DFT results

| crystal | space group | case | functional | remark | result | experiment |
|---|---|---|---|---|---|---|
| CaO$_{6}$PbTi$_{2}$ | Pmm2 | - | PBEsol | - | ΔE$_{f}$ -2.77 eV per atom | - |
| Ba3ZrSn2O9 | P-3m1 | neutral Sn vacancy, 45-atom cell | r2SCAN | - | calculated maximum bandgap in the neighbourhood of the Fermi energy 3.389 eV; calculated energy gap between occupied and unoccupied states 0.000 eV | - |
| Ga$_{2}$SSe | P3m1 | 2D sheet, 1L | optB88-vdW | doubtful | electron affinity (EA) 3.93 eV | - |
| AsGa$_{3}$P$_{2}$ | P3m1 | tin-for-gallium substitution (SnGa) (next to 4 P), 1/12 substitution | PBEsol | doubtful | energy of substitution 1.52 eV | - |
| Si$_{4}$TiZr$_{3}$ | Pm | aluminum-for-silicon substitution (AlSi) (site 2 of 4), 1/16 substitution | LDA | - | DOS within ~0.4 eV of E$_{F}$ 0.372 states/eV per atom | - |
| AlGa$_{4}$In$_{2}$O$_{12}$Sc | P1 | - | PBE | - | average electron effective mass 0.25 m0 | - |
| Co3NiSi8 | Pm-3m | neutral Ni-on-Si antisite, 24-atom cell, from the pure elements | PBE | - | formation enthalpy 1.02 eV | - |
| Al$_{3}$AsSb$_{2}$(010) slab | Imm2 | 19.1 Å thick film | PBEsol | - | electron affinity (EA) 4.39 eV | - |
| Cs2LiLaCl6 | I4/mmm | - | PBE | - | mean atomic volume 31.8 Å3/atom | - |
| NbSe$_{2}$Te$_{2}$W | P3m1 | - | rVV10 | - | mean atomic volume 24.8 Å3/atom | - |
| Zn4SnGeSi2N8 | P1 | - | PBE | doubtful | ΔE$_{f}$ -0.36 eV per atom | - |
| rammelsbergite (nickel diarsenide) | - | - | LDA | doubtful: it includes the strain energy of another functional's geometry | ΔE$_{f}$ -0.31 eV per atom | - |
| BaO$_{6}$SnSrTi | Pmm2 | - | MACE-MPA-0 (machine-learned potential) | - | Debye temperature (elastic) 502.9 K | - |
| RbSn2AsBr2 | #187 | S dopant on a Br site, 1 in 8 | PET-OMat-S (machine-learned potential) | - | energy of substitution 0.95 eV | - |
| Mg$_{3}$O$_{8}$P$_{2}$ | R$\bar{3}$m | - | MACE-MPA-0 (machine-learned potential) | doubtful: the cell is unstable against strain in DFT | C$_{11}$ 218.9 GPa; C$_{12}$ 86.66 GPa; C$_{13}$ 81.17 GPa; C$_{33}$ 332.1 GPa; C$_{44}$ -74.86 GPa | - |
| In$_{2}$LiRu(110) slab | Fm$\bar{3}$m | 4.5 Å thick film | r2SCAN | - | work function Φ 3.95 eV | - |
| B-phase vanadium dioxide(100) slab | - | 5.7 Å thick film | PBEsol | - | net magnetization 0.33 μB per atom | - |
| C$_{3}$Ta$_{2}$Ti | Immm | - | PBE | - | mean atomic volume 10.9 Å3/atom | - |
| 2H-WTe2 | P63/mmc | sheet, 1 layer | PBE+rVV10L | - | electron affinity (EA) 3.60 eV | - |
| NbAs2 | C2/m | (010) surface, 6.8 Å film | PBEsol | - | calculated E$_{gap}$ 0.00 eV | bulk NbAs2 (C2/m): band gap = 0 eV (a metal, no gap) |
| N$_{2}$RuZr(11$\bar{2}$0) slab | R$\bar{3}$m | 5.0 Å thick film | PBE | - | work function Φ 4.09 eV | - |
| beta-AlGaO$_{3}$ | - | - | LDA | - | lattice parameter along the a axis 11.91 Å; unit cell dimension b 2.939 Å; length of lattice vector c 5.683 Å; density 4.982 g/cc; average nearest-neighbor distance ⟨d$_{NN}$⟩ 1.832 Å; lattice angle β of the conventional cell 104.2 ° | - |
| lithium gallate (LiGaO$_{2}$) | I4$_{1}$/amd | (001) slab, 6.4 Å thick film | r2SCAN | - | ionisation energy 5.87 eV | - |
| CoGa | - | thin film exposing the (110) face, roughly 12 Å in thickness, outermost Ga sites occupied by Hf | LDA | - | work function Φ 4.38 eV | - |